## ScGe<sub>2</sub>SbTe<sub>5</sub> (P3m1, No. 156)
hybrid DFT (HSE06) results
calculated smallest direct gap: 0.677 eV

## anatase HfO<sub>2</sub> (I4<sub>1</sub>/amd, No. 141)
mBJ results
calculated smallest direct gap: 6.416 eV
experiment: HfO2 (monoclinic, P21/c): smallest direct gap = 5.61 eV (powder, 300 K, diffuse reflectance)

## CuAlTe2 (I-42d), +1.2% uniaxial strain along [110]
hybrid DFT (HSE06) results
calculated smallest direct gap: 1.911 eV
experiment: unstrained CuAlTe2 (I-42d): band gap = 2.06 eV

## Ga<sub>2</sub>TeSe (R3m, No. 160)
r²SCAN+D3(BJ) results
calculated smallest direct gap: 0.656 eV
experiment: GaTe0.5Se0.5 (alloy, monoclinic, C2/m): band gap = 1.8 eV (nanostructure, photoluminescence)

## K3Cl2I (P-6m2), at 4 GPa
DFT (PBEsol) results
calculated smallest direct gap: 3.465 eV

## Ge2SiN4 (P21/m), +3% uniaxial strain along [001]
DFT (PBE) results
calculated smallest direct gap: 2.502 eV

## PbSb2O6-type SrSb<sub>2</sub>O<sub>6</sub> (P-31m, No. 162)
GLLB-SC results
calculated smallest direct gap: 5.910 eV

## alpha-Si<sub>3</sub>N<sub>4</sub>, pressurized to 6 GPa
HSEsol results
calculated smallest direct gap: 6.070 eV
experiment: Si3N4 (P31c) at ambient pressure: optical gap = 5.6 eV (powder, diffuse reflectance edge)

## LiCa2LaTi4O12 (I4/mmm), at 16 GPa
LAK results
calculated smallest direct gap: 2.841 eV

## ferroelectric LiTaO<sub>3</sub> (R3c, No. 161), ε<sub>biax</sub> = -2.4% in the (11-20) plane
HSE06@PBE results
calculated smallest direct gap: 5.819 eV
experiment: unstrained LiTaO3 (R3c): smallest direct gap = 4.9 eV (298 K)

## Pb<sub>3</sub>Hg<sub>2</sub>ZnTe<sub>6</sub> (P3m1, No. 156)
hybrid DFT (HSE06) results
calculated smallest direct gap: 0.826 eV

## K<sub>2</sub>PdCl<sub>4</sub> (P4/mmm, No. 123), biaxially strained by +1.5% in the (001) plane, cell otherwise fixed
DFT (PBEsol) results
calculated smallest direct gap: 1.554 eV
experiment: unstrained K2PdCl4 (P4/mmm): optical gap = 1.83 eV (single crystal, 8 K, optical absorption)

## ZnSe
PBE0 results
calculated smallest direct gap: 2.847 eV
experiment: band gap = 2.82 eV

## Cd<sub>2</sub>ZnTe<sub>3</sub> (P3m1, No. 156)
HSE06@PBE results
calculated smallest direct gap: 1.277 eV

## LiInS2 (P3m1)
DFT (PBEsol) results
calculated smallest direct gap: 0.590 eV
experiment: LiInS2 (orthorhombic, Pna21): band gap = 3.57 eV (direct)

## Si<sub>2</sub>GeO<sub>6</sub> (C2, No. 5), -0.5% uniaxial deformation along [010]
DFT (r2SCAN) results
calculated smallest direct gap: 5.486 eV